We ran M06-HF on Tl2AgIrCl6 in P-3m1 and found that its theoretical min. direct gap is 9.436 eV.

We ran HSE06 on YTlSe2 in P63/mmc (+2% equibiaxial strain in (0001), other strain components zero) and found that its theoretical min. direct gap is 2.717 eV.

When Rb2PoBr6 in I4/m is calculated with SG4, the theoretical min. direct gap is 2.934 eV.

When CdPb4SSe4 in I-4m2 (at the lattice parameters of CdHg4SSe4) is calculated with HISS, the theoretical min. direct gap is 0.187 eV.

When Ge6SiO8 in F-43m is calculated with optB86b-vdW+U, the theoretical min. direct gap is 2.533 eV.

When SbSCl in C2/m is calculated with r²SCAN-L, the theoretical min. direct gap is 1.890 eV.

When B4PAsSb2 in I-42m (under biaxial strain of -1.5% in the (001) plane) is calculated with HSE12, the theoretical min. direct gap is 1.637 eV.

We ran r2SCAN on NaTlSe2 in R-3m and found that its theoretical min. direct gap is 0.610 eV.

We ran DD-RSH-CAM on ordered ZnGa1.5Al0.5O4 in R-3m (under biaxial strain of +3% in the (0001) plane) and found that its theoretical min. direct gap is 5.925 eV.

When alpha-WCl6 (at 4 GPa) is calculated with revM11, the theoretical min. direct gap is 7.213 eV.

When Rb2Li2GeO4 in C2/m (at the lattice parameters of Rb2Li2PbO4) is calculated with HSE06, the theoretical min. direct gap is 3.437 eV.

When In2ZrF6 in C2/m (uniaxially strained by -2% along [100]) is calculated with r²SCAN+SOC, the theoretical min. direct gap is 3.257 eV.

We ran DD-r²SCANH on LiCuF2 in R-3m and found that its theoretical min. direct gap is 5.771 eV.

We ran DD-r²SCANH+SOC on LaTiBiO6 in P312 (on the lattice of LaZrBiO6) and found that its theoretical min. direct gap is 3.786 eV.

We ran SCAN on chalcopyrite-type CuPN2 and found that its theoretical min. direct gap is 2.316 eV.

When YAlN2 in P3m1 is calculated with PBE0, the theoretical min. direct gap is 4.346 eV.

When ordered Ba0.75Ca0.25O in Cmmm (at the lattice parameters of Sr3CaO4) is calculated with r2SCAN, the theoretical min. direct gap is 1.336 eV.

We ran HSE06+D3(BJ) on BaBi2O4 in C2/m (at 3 GPa) and found that its theoretical min. direct gap is 3.560 eV.

When Ti3Pt3Ge2Sn in I-4m2 is calculated with r2SCAN, the theoretical min. direct gap is 1.182 eV.

When Sr2TlInBr5Cl in P1 is calculated with DD-RSH-CAM, the theoretical min. direct gap is 5.549 eV.

We ran TASK on Sc2CS in R3m (under biaxial strain of +2% in the (0001) plane) and found that its theoretical min. direct gap is 1.354 eV.

We ran optB88-vdW on LiO in P-62m (uniaxially strained by +2% along [1-100]) and found that its theoretical min. direct gap is 2.494 eV. Measurements on unstrained LiO (P63/mmc) find an optical gap of 3.0 eV (powder, 295 K, UV/Vis diffuse reflectance).

When NaO in P63/mmc (at 4.5 GPa) is calculated with mBEEF, the theoretical min. direct gap is 2.739 eV.

When AgHfVO5 in C2/c is calculated with HISS, the theoretical min. direct gap is 4.441 eV.